First-principles data

1. NbVN2 (Pmm2): PBEsol volume 9.6 Å³ per atom
2. tetragonal PbSnS<sub>2</sub> (P4/mmm): PET-OMat-S (machine-learned potential) shear modulus (Hill average) 26.23 GPa, Young's modulus (Hill average) 68.01 GPa, elastic constant C11 88.90 GPa, elastic constant C12 58.97 GPa, elastic constant C13 18.70 GPa, elastic constant C33 130.2 GPa
3. cubic Ni<sub>3</sub>Pt (Pm-3m), in the Ni<sub>3</sub>Fe lattice: revTPSS (remark: doubtful) mean Fermi velocity 2.621 10⁵ m/s
4. tetragonal CdCuCl<sub>4</sub> (I-4): MACE-MPA-0 (machine-learned potential) (remark: without LO-TO splitting) highest zone-center phonon frequency 283 cm⁻¹
5. monoclinic Ni<sub>2</sub>TiO<sub>5</sub> (C2/c): PBE+U volume 10.3 Å³ per atom
6. tetragonal PtAl<sub>2</sub> (I4/mmm), in the CoAl<sub>2</sub> lattice: PBE elastic constant C44 131.0 GPa
7. rhombohedral ScYO<sub>3</sub> (R32): PBE calculated smallest direct gap 4.410 eV
8. rhombohedral MgIrAs<sub>2</sub> (R3m), P = 1.5 GPa: PET-MAD-S 1.6 (machine-learned potential) volume 22.9 Å³ per atom
9. SnNaTeSe (R3m), at 8 GPa: PBE volume 24.5 Å³ per atom
10. cubic LaFeTe<sub>3</sub> (Pm-3m): LDA net magnetic moment 0.42 μB per atom
11. orthorhombic W<sub>3</sub>Pt (Cmmm), P = 4.5 GPa: PET-OMat-S (machine-learned potential) volume 15.7 Å³ per atom
12. orthorhombic Cd<sub>3</sub>Hg<sub>3</sub>Zn<sub>2</sub>Se<sub>8</sub> (Cmm2), +2.4% biaxial strain parallel to (001), zero out-of-plane strain: PBEsol lowest optical phonon at the zone centre (negative if imaginary) 25.91 cm⁻¹
13. orthorhombic CdHgSTe (Pmm2), (001) in-plane biaxial strain of +0.5%: PBE calculated band gap 0.00 eV
14. MoSiC2 (P3m1), P3m1 order with 38% unlike pairs: r2SCAN (remark: doubtful: it includes the strain energy of another functional's geometry) energy relative to the P3m1 order with 25% unlike pairs 64.99 meV/atom
15. hexagonal LiZnSb (P6<sub>3</sub>mc): PW91 formation energy -0.39 eV per atom
16. klockmannite CuSe (P63/mmc), -0.8% biaxial strain in the (0001) plane: PET-OMat-S (machine-learned potential) energy relative to the unstrained cell 1.520 meV/atom, mean in-plane stress, positive in tension -1.528 GPa
17. rhombohedral SrZr<sub>3</sub>O<sub>6</sub> (R32): MACE-MPA-0+D3(BJ) (machine-learned potential) volume 13.3 Å³ per atom
18. C1b MnPtSn, (111) in-plane biaxial strain of -1%: PBEsol volume 18.9 Å³ per atom [experiment: unstrained MnPtSn (F-43m): volume 20.47 Å³/atom (diffraction)]
19. wurtzite ZnS: Stillinger-Weber (force field) energy relative to the P3m1 structure 0.01 meV/atom
20. CuAu-I ordered In<sub>0.5</sub>Ga<sub>0.5</sub>As (P-4m2): r2SCAN volume 25.5 Å³ per atom
21. WSeTe (P63mc), +2% uniaxial strain along [11-20]: optB88-vdW (remark: doubtful) mean electron effective mass 0.56 electron masses
22. tetragonal ZnGaAl (P4mm): LDA volume 16.4 Å³ per atom
23. rhombohedral CrFeO<sub>3</sub> (R3c), (0001) in-plane biaxial strain of +2%: PBEsol calculated band gap 0.54 eV [experiment: unstrained CrFeO3 (alloy, R-3c): band gap 1.67 eV (diffuse reflectance at room temperature)]
24. trigonal ordered WSe<sub>1.5</sub>Te<sub>0.5</sub> (P3m1), (0001) in-plane biaxial strain of +1%: PET-OMat-S+D3(BJ) (machine-learned potential) volume 21.3 Å³ per atom